* orthorhombic W2VReS8 (Pmm2, no. 25), Br_{S} defect (site 4 of 4), 1/16 substitution: HSE06+D3(BJ) theoretical max. energy gap near EF 0.666 eV, theoretical HOMO-LUMO energy gap ΔEHL 0.000 eV
* orthorhombic Mg3Pb5S8 (Amm2, no. 38), Va_{S}^0 defect (site 2 of 6), cell size N_atoms = 32: DD-r2SCANH theoretical max. energy gap near EF 1.290 eV, theoretical HOMO-LUMO energy gap ΔEHL 1.290 eV
* monoclinic lanthanum diselenide (C2/m, no. 12), S_{Se} defect (next to 4 La and 1 Se), 1/16 substitution: PBEsol0 theoretical max. energy gap near EF 2.621 eV, theoretical HOMO-LUMO energy gap ΔEHL 2.621 eV; vs measured: LaSe2 (P21/c): band gap = 1.06 eV (film, optical transmission)
* monoclinic SrLaFeSnO6 (Pc, no. 7), Va_{Fe}^0 defect, cell size N_atoms = 40: DFT (r2SCAN) (remark: not the ground state; doubtful) theoretical max. energy gap near EF 0.341 eV
* monoclinic strontium monofluorophosphate (P2_1/c, no. 14), H_{F} defect, 1/4 substitution: GW (G0W0@r2SCAN) theoretical max. energy gap near EF 8.720 eV, theoretical HOMO-LUMO energy gap ΔEHL 8.720 eV
* monoclinic Na2AcSbTe4 (P2/m, no. 10), Te_{i}^0 defect, cell size N_atoms = 32: hybrid DFT (HSE06) theoretical max. energy gap near EF 0.966 eV, theoretical HOMO-LUMO energy gap ΔEHL 0.966 eV
* tetragonal Ba3VO5 (I4/mcm, no. 140): PBE0 theoretical max. energy gap near EF 3.083 eV, theoretical HOMO-LUMO energy gap ΔEHL 3.083 eV, maximum atom-resolved spin moment 0.906 Bohr magnetons
* orthorhombic germanium(IV) oxide (Pnma, no. 62): DD-r2SCANH theoretical max. energy gap near EF 6.253 eV, theoretical HOMO-LUMO energy gap ΔEHL 6.253 eV; vs measured: GeO2 (rutile, P42/mnm): band gap = 4.68 eV
* orthorhombic Cd6SSe2Te3 (C222, no. 21), Va_{Cd}^0 defect (next to 2 Se and 2 Te), cell size N_atoms = 24: DFT (PBEsol) theoretical max. energy gap near EF 0.678 eV, theoretical HOMO-LUMO energy gap ΔEHL 0.678 eV
* tetragonal La2NbO5 (I4/m, no. 87), F_{i}^0 defect, cell size N_atoms = 32: DFT (r2SCAN) (remark: doubtful) theoretical max. energy gap near EF 1.250 eV
* tetragonal InGa2AlSb4 (P-4m2, no. 115): hybrid DFT (HSE06) theoretical max. energy gap near EF 0.775 eV, theoretical HOMO-LUMO energy gap ΔEHL 0.775 eV
* monoclinic Pb6S5Te (C2/m, no. 12), Va_{Pb}^0 defect (site 1 of 2), cell size N_atoms = 36: DFT-LDA theoretical max. energy gap near EF 0.391 eV, theoretical HOMO-LUMO energy gap ΔEHL 0.000 eV
* hexagonal Mo3VTe8 (P-6m2, no. 187): hybrid DFT (HSE06) theoretical max. energy gap near EF 0.498 eV, theoretical HOMO-LUMO energy gap ΔEHL 0.498 eV, maximum atom-resolved spin moment 1.488 Bohr magnetons
* rhombohedral diantimony tritelluride (R-3m, no. 166), Be_{Sb} defect, 1/14 substitution: rVV10 theoretical max. energy gap near EF 0.361 eV, theoretical HOMO-LUMO energy gap ΔEHL 0.000 eV; vs measured: undoped Sb2Te3 (R-3m): band gap = 0.3 eV (300 K)
* Cd2SnO4 (Pbam), Ni substituting for Sn, 1 in 4: DFT (PBEsol) theoretical max. energy gap near EF 0.569 eV, theoretical HOMO-LUMO energy gap ΔEHL 0.569 eV
* orthorhombic CsNa2P (Pmmn, no. 59), H_{i}^0 defect, cell size N_atoms = 32: LAK theoretical max. energy gap near EF 0.817 eV, theoretical HOMO-LUMO energy gap ΔEHL 0.000 eV
* wurtzite ZnTe (P63mc), Si substituting for Te, 1 in 18: hybrid DFT (HSE06) theoretical max. energy gap near EF 1.996 eV, theoretical HOMO-LUMO energy gap ΔEHL 0.000 eV; vs measured: ZnTe (P63mc): band gap = 2.3 eV (nanostructure, micro-photoluminescence of single nanowires at room temperature)
* trigonal In2Ga4P5As (P3m1, no. 156), Si_{Ga} defect (site 2 of 4), 1/16 substitution: r2SCAN+rVV10 (remark: doubtful) theoretical max. energy gap near EF 0.743 eV
* trirutile zinc tantalate, C_{O} defect (site 1 of 2), doped with 4.17% carbon: DD-r2SCANH theoretical max. energy gap near EF 2.741 eV, theoretical HOMO-LUMO energy gap ΔEHL 2.741 eV, M_tot per cell 2 Bohr magnetons, maximum atom-resolved spin moment 1.063 Bohr magnetons; vs measured: undoped ZnTa2O6 (Pbcn): band gap = 4.36 eV
* tetragonal silver indium disulfide, silver-site vanadium, 1/8 substitution: hybrid DFT (HSE06) (remark: doubtful: the moment doesn't fit the electron count, so bands are partly filled on this k-mesh) theoretical max. energy gap near EF 0.607 eV, theoretical HOMO-LUMO energy gap ΔEHL 0.000 eV, M_tot per cell 3.75 Bohr magnetons, maximum atom-resolved spin moment 2.833 Bohr magnetons; vs measured: undoped AgInS2 (chalcopyrite, I-42d): band gap = 1.9 eV (direct, at unspecified low temperature, electroreflectance)
* MgCdZn4O6 (P3): hybrid DFT (HSE06) theoretical max. energy gap near EF 2.587 eV, theoretical HOMO-LUMO energy gap ΔEHL 2.587 eV
* tetragonal bismuth cuprate (P4/ncc, no. 130), Pb_{Bi} defect, 1/8 substitution: DFT (r2SCAN) (remark: not the ground state) theoretical max. energy gap near EF 0.351 eV, theoretical HOMO-LUMO energy gap ΔEHL 0.000 eV; vs measured: undoped Bi2CuO4 (P4/ncc): band gap = 1.7 eV
* orthorhombic CuAlSeTe (I2_12_12_1, no. 24), Bi_{Se} defect, 1/8 substitution: DFT (r2SCAN) theoretical max. energy gap near EF 0.907 eV, theoretical HOMO-LUMO energy gap ΔEHL 0.000 eV
* La2SiO5 (P21/c), V substituting for Si, 1 in 4: DSH theoretical max. energy gap near EF 5.955 eV, theoretical HOMO-LUMO energy gap ΔEHL 5.955 eV, M_tot per cell 1 Bohr magnetons, maximum atom-resolved spin moment 0.790 Bohr magnetons; vs measured: La2SiO5 (P21/c): optical gap = 4.94 eV (undoped, indirect-allowed Tauc plot, diffuse reflectance)